Simulation summary

Crystal; Space group; Case; Method; Remark; Result; experiment
ordered SnS0.6Se1.4; P3m1, trigonal; +3% biaxial strain in the (0001) plane; HSE06@PBE; -; calculated band gap 1.23 eV; -
Bi3TiAl2O9; P4/mmm; at 4 GPa; GGA-PBEsol; -; V/N 10.9 Å³ per atom; -
MgH2TeO5; C2/c; -; HSE03; -; calculated smallest valence-to-conduction band gap at the same k-point 3.994 eV; -
YScGa6N8 (yttrium scandium gallium nitride); C2/m, monoclinic; -; r2SCAN+D3(BJ)-ATM; -; calculated smallest valence-to-conduction band gap at the same k-point 0.368 eV; -
calcite-type magnesium carbonate; -; +3.6% uniaxial strain along [11-20]; PBE+D3; -; calculated band gap 4.95 eV; -
CdSn5O6; -; sheet; GGA-PBE; -; calculated smallest valence-to-conduction band gap at the same k-point 1.578 eV; -
ordered Cd0.5Hg0.5S0.5Se0.5; P3m1, trigonal; -; DFT-LDA; -; bulk modulus B_0 70 GPa; -
intermetallic Pt2RhCu9; P4/mmm, tetragonal; -; PW91; -; density of states within about 0.4 eV of the Fermi energy 0.543 states/eV per atom; -
CoCu3Al5; P2/m; at 2 GPa; GGA-PBE; doubtful; maximum local spin moment 0.537 μB; -
rock-salt caesium iodide; -; -1.5% biaxial strain in the (001) plane; GGA-PBE; -; harmonic average of the effective mass of holes over crystal directions 1.125 m0; -
La2BiTiO6; Fm-3m; -; DFT-LDA; -; "mass density 7.439 g cm⁻³; average nearest-neighbor distance ⟨d_NN⟩ 2.146 angstrom; lattice parameter along the a axis 8.258 angstrom; avg. NN distance at the Bi site (6 neighbors) 2.216 angstrom"; -
δ-tungsten monocarbide; -; -; rev-vdW-DF2; -; density of states within about 0.2 eV of the Fermi energy 0.141 states/eV per atom; -
HfTiN; Pmn21; +1.6% uniaxial strain along [010], other dimensions held; r²SCAN; -; "average nearest-neighbor distance ⟨d_NN⟩ 2.144 angstrom; smallest first-neighbour distance of nitrogen 2.103 angstrom; first-shell N bond distance (max.) 2.237 angstrom"; -
intermetallic TaWMo6; Pm, monoclinic; +0.5% biaxial strain in the (001) plane; EAM (force field); -; "strain energy 1.098 meV atom⁻¹; average in-plane stress (σ_xx + σ_yy)/2 (tensile > 0) 2.193 GPa"; -
TiMoN2 (titanium molybdenum nitride); P63/mmc, hexagonal; -; GGA-PBEsol; -; density of states within about 0.2 eV of the Fermi energy 0.390 states/eV per atom; -
W2MoS3Se3; Cm, monoclinic; -1.5% biaxial strain in the (001) plane; GFN1-xTB (tight binding); -; "strain energy 5.248 meV atom⁻¹; average in-plane stress (σ_xx + σ_yy)/2 (tensile > 0) -3.193 GPa"; -
Na4AuCuP2 (sodium gold copper phosphide); C2/m, monoclinic; -; GGA-PBE; without LO-TO splitting; highest Γ-point phonon frequency 339 cm⁻¹; -
KRbFBr; Pmmm; at 1 GPa; GGA-PBEsol; -; "lattice parameter along the a axis 3.744 angstrom; b 4.900 angstrom; unit cell dimension c 5.531 angstrom; mass density 3.657 g cm⁻³; average nearest-neighbor distance ⟨d_NN⟩ 3.083 angstrom; smallest first-neighbour distance of potassium 3.083 angstrom"; -
ordered WS0.5Se1.5; P-3m1, trigonal; at 1 GPa; rev-vdW-DF2; -; calculated band gap 0.57 eV; -
ScGa2AlO6 (scandium gallium aluminum oxide); P-6m2, hexagonal; -; GGA-PBEsol; -; formation energy -2.46 eV atom⁻¹; -
HfPtSi (hafnium platinum silicide); Pnma, orthorhombic; -; GGA-PBEsol; -; V/N 15.7 Å³ per atom; volume = 15.91 Å³/atom (diffraction)
rhombohedral BaTiO3; R3m; +1% biaxial strain in the (0001) plane; GGA-PBE; -; V/N 13.8 Å³ per atom; unstrained BaTiO3 (R3m): volume = 12.85 Å³/atom (diffraction)
TiNbRu4PtAl3; Amm2, orthorhombic; -; GGA-PBEsol; doubtful; density of states within about 0.2 eV of the Fermi energy 0.245 states/eV per atom; -
CrSBr; Pmmn; at 4 GPa; rev-vdW-DF2; -; "first-shell Cr bond distance (max.) 2.471 angstrom; ΔV/V_0 -10.35 %"; -